DFT results

Within HSE06 hybrid DFT, orthorhombic barium iodide in Pnma is found to have a theoretical least direct gap of 4.43 eV, a theoretical band gap with spin-orbit coupling of 4.06 eV, a density of 4.99 g/cm³ and an energy above competing phases of 8 meV/atom. As measured, it has a density of 5.15 g/cm³ (printed as specific gravity).
Ti<sub>12</sub>Co<sub>14</sub>Al<sub>33</sub> in R-3m was studied in r2SCAN meta-GGA, where its density equals 4.72 g/cm³, its energy above competing phases equals 18 meV/atom, its cohesive energy equals 4.59 eV/atom and its states at Fermi level equals 0.54 per eV per atom.
Within r2SCAN meta-GGA, Ni<sub>2</sub>CuAl in Pmma is found to have a bulk modulus of 188 GPa.
Within r2SCAN meta-GGA, the (131) surface of CoNi2Si3 in Cmmm is found to have a work function of 4.71 eV.
Within r2SCAN meta-GGA, the (1 1 2) ZrTaRu<sub>2</sub>SbTe surface in P-4m2 is found to have a surface energy of 1.69 J/m².
Within r2SCAN+rVV10, WC-type hafnium monosulfide in P-6m2 is found to have a bulk modulus of 164 GPa.
Sc<sub>5</sub>Mg<sub>2</sub>Hf<sub>2</sub>Ga<sub>4</sub>B<sub>16</sub> in R-3m was studied in DFT (PBEsol), where its density equals 5.55 g/cm³ and its states at Fermi level equals 0.24 per eV per atom.
strontium zinc oxide in P-4m2 was studied in r2SCAN meta-GGA, where its volume equals 14.0 Å³ per atom. Experiment gives SrZnO2 (Pnma) a volume of 13.90 Å³/atom (diffraction).
Ag3Mg2O2(AsO4) in Cm was studied in r2SCAN meta-GGA, where its shear modulus equals 21 GPa and its Young's modulus equals 57 GPa.
CsTlBaPt<sub>2</sub>Ir<sub>4</sub>B<sub>7</sub>N<sub>7</sub>Te<sub>12</sub> in P3 was studied in r2SCAN+rVV10, where its magnetic moment equals 0.00 μB per atom.
KHfO(AsO<sub>4</sub>) in Pna2<sub>1</sub> was studied in r2SCAN meta-GGA, where its bulk modulus equals 64 GPa.
Be9C3N2 in Immm was studied in r2SCAN meta-GGA, where its bulk modulus equals 195 GPa.
Within r2SCAN+rVV10, K<sub>2</sub>B<sub>5</sub>C<sub>4</sub>N<sub>3</sub> in Amm2 is found to have a magnetic moment of 0.00 μB per atom.
Within HSE06 hybrid DFT, InAlO3 in R3c is found to have a volume of 10.1 Å³ per atom.
NaAgSiS<sub>3</sub> in Cc was studied in r2SCAN+rVV10, where its magnetic moment equals 0.00 μB per atom.
Within r2SCAN+rVV10, NiPd3Te4Se4 in P3m1 is found to have a formation energy of -0.32 eV per atom.
Within band alignment in G0W0 (on r2SCAN's bands), the (001) surface of NaGeSi2BO8 in P-1 is found to have an ionisation energy by G0W0 at the most stable face of 10.48 eV and an electron affinity by G0W0 of 2.31 eV.
The (101) surface of Sc2SiAs in Cmcm was studied in r2SCAN meta-GGA, where its work function equals 4.04 eV.
Within r2SCAN meta-GGA, the (01-12) V<sub>2</sub>W surface in P-3m1 is found to have a work function of 4.34 eV.
The (0001) surface of Cs2Pt3 in R-3m was studied in r2SCAN meta-GGA, where its surface energy equals 0.03 J/m².
Within r2SCAN meta-GGA, neutral V<sub>O</sub> in CsNbTeO<sub>6</sub> in Imma (oxygen-rich environment) is found to have a formation energy of 2.40 eV.
Within r2SCAN meta-GGA, the (0001) surface of Li4CaSi2S2 in P-3m1 is found to have a surface energy of 0.35 J/m².
Ac<sub>2</sub>O<sub>2</sub>S in P-3m1 was studied in GW (G0W0 from r2SCAN), where its theoretical band gap equals 4.64 eV.
the (10-11) Hf<sub>3</sub>Mo<sub>2</sub>Si<sub>3</sub> surface in P6<sub>3</sub>/mcm was studied in r2SCAN meta-GGA, where its work function equals 3.70 eV.